Computed values

[TASK] GaIrSe3 (R3m): calculated excess of the least direct gap over the band gap in TASK = 0.49 eV
[DFT (r2SCAN)] Zn₇O₆S (R3): bulk modulus = 135 GPa
[hybrid DFT (HSE06)] indium monotelluride (R3m): calculated least direct gap = 1.02 eV, calculated band gap with spin-orbit coupling = 0.91 eV; vs experimental value: InTe (I4/mcm): band gap 0.22 eV (polycrystal, optical absorption); InTe (tetragonal TlSe-type, I4/mcm): band gap 0.4 eV (77 K, scanning tunnelling spectroscopy)
[DFT (PBEsol)] NiLa₂Se₂S₂ (I4/mmm): shear modulus = 38 GPa, Young's modulus = 100 GPa